Formula, Symmetry, Method, Atomic volume [Å³/atom], measured
Cs3As11, C2, r2SCAN+rVV10, 37.0, Cs3As11 (C2/c): volume = 34.78 Å³/atom (diffraction)